Calculated properties

Sn2Te3 (space group R-3m), under biaxial strain of +3% in the (0001) plane, other dimensions fixed by optB88-vdW -> theoretical E_gap 0.0 eV
ScMn2 (space group Fd-3m), constrained to the ScOs2 lattice by HSE06 -> DOS within ~0.2 eV of EF 0.867 states/eV per atom, spin polarization near the Fermi level -71.80 %, highest spin moment of any atom 3.786 Bohr magnetons
C40 CrSi2 (space group P6222), -2% [11-20] uniaxial strain by PET-MAD-S 1.6 (machine-learned potential) -> average volume per atom 12 Å³/atom; vs experiment: unstrained CrSi2 (P6422): volume 12.02 Å³/atom (diffraction)
Sr2FeNbO6 (space group I4/m) by r²SCAN (remark: not the ground state) -> average volume per atom 13 Å³/atom